We ran DFT (PBEsol) on triclinic Ba4SnGe3O12 (#1) (-2% biaxial strain in the (001) plane) (remark: doubtful) and found that its directionally averaged hole effective mass (harmonic mean) is 2.850 m_e.
When Ba2PtNi3 (R-3m) is calculated with DFT (PBEsol), the DOS within ~0.2 eV of E_F is 0.498 states/eV per atom, the G_H is 30.46 GPa, the Hill-averaged Young's modulus is 82.50 GPa, the elastic constant C11 is 133.3 GPa, the elastic constant C12 is 70.02 GPa and the elastic constant C13 is 74.52 GPa.
When monoclinic InGaTa2O8 (#8) is calculated with PET-OMat-S (machine-learned potential), the G_H is 49.29 GPa, the Hill-averaged Young's modulus is 134.2 GPa, the ν_VRH is 0.361, the longitudinal acoustic velocity (polycrystalline average) is 5.791 km s⁻¹, the shear sound speed (polycrystalline) is 2.702 km s⁻¹ and the Θ_D (elastic) is 377.4 K.
When Hf3GeO (Cmcm) (+2.4% uniaxial strain along [100]) is calculated with r2SCAN meta-GGA (remark: doubtful: two programs disagree under PBEsol), the k at 589 nm is 2.840.
When hexagonal IrGe (#194) is calculated with MACE-MPA-0 (machine-learned potential), the Θ_D (elastic) is 259.8 K. Measurements on IrGe (Pnma) find a Debye temperature of 160 K (polycrystal, calorimetric, T^3 term of normal-state low-temperature heat capacity).
We ran DFT-LDA on cubic Ag3SeH (#221) and found that its heat of formation is 0.1 eV per atom.
We ran DFT (PBEsol) on orthorhombic Sc4PdPtAl2 (#25) and found that its heat of formation is -0.7 eV per atom.
We ran MS2 on cubic HfWMn4 (#216) and found that its V/N is 13 Å^3/atom.
When beta-molybdenum digermanide (#139) (-1.2% biaxial strain in the (100) plane) is calculated with HSE06 hybrid DFT, the theoretical electronic band gap is 0.0 eV. As measured, unstrained MoGe2 (phase not stated) has a band gap of 0 eV (metallic, no gap).
When orthorhombic PdRh3Ni4As2P2 (#42) is calculated with DFT (PBEsol), the DOS within ~0.4 eV of E_F is 0.357 states/eV per atom.
When trigonal ordered Ga0.75In0.25As (#156) is calculated with DFT-LDA, the theoretical electronic band gap is 0.0 eV. As measured, Ga0.75In0.25As (alloy, F-43m) has a band gap of 1.18 eV (film, strained on GaAs, optical measurement).
When triclinic Au2MgSiSeTe3 (#1) is calculated with HSE06 hybrid DFT, the theoretical electronic band gap is 1.4 eV.
When tetragonal BaHgAsF (#129) (at 3 GPa) is calculated with DFT (PBEsol), the V/N is 22 Å^3/atom.
When tetragonal NiPdAuZn3 (#139) (-0.75% biaxial strain in the (110) plane) is calculated with PET-OMAD-S (machine-learned potential), the strain-induced change in total energy is 0.937 meV per atom and the direction-averaged in-plane stress σ_ip (positive for tension) is -1.423 GPa.
We ran mBJ on monoclinic HfGeN2O (#9) (-1.5% biaxial strain in the (001) plane, other dimensions held) and found that its directionally averaged hole effective mass (harmonic mean) is 3.304 m_e.
We ran DD-r²SCANH on rhombohedral Y3ScO6 (#148) and found that its theoretical E_g (direct) is 7.178 eV.